Simulation summary

In4Al3As4P3 [R3m, No. 160], at 3 GPa | DFT-r2SCAN | lattice constant a: 4.067 Å | lattice constant c: 70.05 Å | density: 4.631 g/cm³ | mean distance to the nearest neighbour: 2.465 Å | shortest distance from P to its first shell of neighbours: 2.330 Å | longest distance from P to its first shell of neighbours: 2.538 Å
Ta2RuPt [Cmmm, No. 65], -0.8% [001] uniaxial strain | DFT-r2SCAN | lattice constant a: 7.580 Å | lattice constant b: 8.160 Å | lattice constant c: 4.140 Å | density: 17.07 g/cm³ | mean distance to the nearest neighbour: 2.727 Å | shortest distance from Pt to its first shell of neighbours: 2.784 Å
S [Cmcm, No. 63], at 6 GPa | HSE06+D3 | lattice constant a: 8.847 Å | lattice constant b: 4.747 Å | lattice constant c: 3.697 Å | density: 2.743 g/cm³ | mean distance to the nearest neighbour: 1.851 Å | shortest distance from S to its first shell of neighbours: 1.851 Å [measured: S (rhombic α, Fddd) at ambient pressure: density = 2.07 g/cm³ (293 K)]
C11H6ClO3P [P-1, No. 2], at 4.5 GPa | r2SCAN+D3(BJ) | lattice constant a: 6.366 Å | lattice constant b: 7.963 Å | lattice constant c: 9.401 Å | density: 2.076 g/cm³ | mean distance to the nearest neighbour: 1.244 Å | shortest distance from O to its first shell of neighbours: 1.201 Å
BiO2 [C2/c, No. 15], ε_biax = +3% in the (001) plane | DFT-r2SCAN | lattice constant a: 12.79 Å | lattice constant b: 5.337 Å | lattice constant c: 5.486 Å | density: 9.050 g/cm³ | mean distance to the nearest neighbour: 2.128 Å | shortest distance from Bi to its first shell of neighbours: 2.107 Å [measured: BiO2 (C2/c): a = 12.367, b = 5.118, c = 5.567 Å (powder diffraction, on the paper's own axes)]
Ca2Co2CuO5 [Amm2, No. 38], ε_biax = -1% in the (001) plane | DFT-r2SCAN | lattice constant a: 3.172 Å | lattice constant b: 3.785 Å | lattice constant c: 19.36 Å | density: 4.880 g/cm³ | mean distance to the nearest neighbour: 2.006 Å | shortest distance from Cu to its first shell of neighbours: 1.894 Å
Cd2FeHgTe4 [Pmm2, No. 25], +1.5% [010] uniaxial strain | DFT-HSE06 | lattice constant a: 4.599 Å | lattice constant b: 9.312 Å | lattice constant c: 6.358 Å | density: 6.047 g/cm³ | mean distance to the nearest neighbour: 2.772 Å | shortest distance from Hg to its first shell of neighbours: 2.839 Å
C4H12Si [Pnma, No. 62], at 8 GPa | HSE06+D3 | lattice constant a: 11.53 Å | lattice constant b: 6.902 Å | lattice constant c: 5.571 Å | density: 1.322 g/cm³ | mean distance to the nearest neighbour: 1.127 Å | shortest distance from C to its first shell of neighbours: 1.081 Å [measured: C4H12Si (Pnma): a = 13.131, b = 8.198, c = 6.329 Å (single crystal, 100 K, single-crystal X-ray diffraction, on the paper's own axes)]
Zr2PdNiCu2In2 [P-4m2] | DFT-r2SCAN | lattice constant a: 4.508 Å | lattice constant c: 6.477 Å | density: 8.884 g/cm³ | mean distance to the nearest neighbour: 2.755 Å
ordered AlAs0.125P0.375Sb0.5 [C2, No. 5] | DFT-r2SCAN | lattice constant a: 8.280 Å | lattice constant b: 11.62 Å | lattice constant c: 8.285 Å | density: 3.628 g/cm³ | mean distance to the nearest neighbour: 2.463 Å | β of the conventional cell: 90.00 °
Ag2BiAsSe4 [Imma] | DFT-r2SCAN | lattice constant a: 7.973 Å | lattice constant b: 8.181 Å | lattice constant c: 11.40 Å | density: 7.287 g/cm³ | mean distance to the nearest neighbour: 2.816 Å
InGaO3 [P61], -1% uniaxial strain along [0001] | DFT-HSE06 | lattice constant a: 6.063 Å | lattice constant c: 15.06 Å | density: 4.832 g/cm³ | mean distance to the nearest neighbour: 1.880 Å | shortest distance from O to its first shell of neighbours: 1.819 Å | longest distance from O to its first shell of neighbours: 1.892 Å
ordered Sn1.5Si2.5GeC3 [P3m1, No. 156] | r2SCAN+rVV10 | lattice constant a: 3.285 Å | lattice constant c: 25.57 Å | density: 4.962 g/cm³ | mean distance to the nearest neighbour: 2.012 Å
Ni5Co2Sn [I4/mmm, No. 139], at 10 GPa | DFT-PBEsol | lattice constant a: 3.527 Å | lattice constant c: 14.08 Å | density: 10.05 g/cm³ | mean distance to the nearest neighbour: 2.418 Å | shortest distance from Sn to its first shell of neighbours: 2.494 Å | longest distance from Sn to its first shell of neighbours: 2.583 Å
Ti3Ru [Fm-3m, No. 225] | DFT-r2SCAN | lattice constant a: 6.318 Å | density: 6.443 g/cm³ | mean distance to the nearest neighbour: 2.736 Å | shortest distance from Ti to its first shell of neighbours: 2.736 Å | longest distance from Ti to its first shell of neighbours: 2.736 Å
TaMo3 [Immm, No. 71] | DFT-r2SCAN | lattice constant a: 3.187 Å | lattice constant b: 4.497 Å | lattice constant c: 18.02 Å | density: 12.06 g/cm³ | mean distance to the nearest neighbour: 2.736 Å